Computed values

Calculations on Nb3ZrO8 in I-42m ((110)-plane biaxial strain: +1.5%) with PBEsol (remark: doubtful: the cells may differ in a second way, such as a distortion that only some of them made, so their differences needn't come from the stated change) yield a D(E) averaged from about 0.4 eV below to about 0.4 eV above EF of 0.647 states/eV per atom, a strain-induced change in total energy of -3.726 meV atom⁻¹ and an average in-plane stress (tensile positive) of -2.052 GPa.
With r2SCAN, we obtain for A15 V3Sn a V/N of 15.1 Å3/atom. Experiment gives it a volume of 15.39 Å³/atom (diffraction).
Calculations on Gd3GaSb3 in Cmce with PBE+U yield a magnetic moment per atom of 3.13 Bohr magnetons per atom.
With GFN1-xTB (tight binding), we obtain for HfSi6C7 in R3m a CBM effective mass of 3.56 m₀.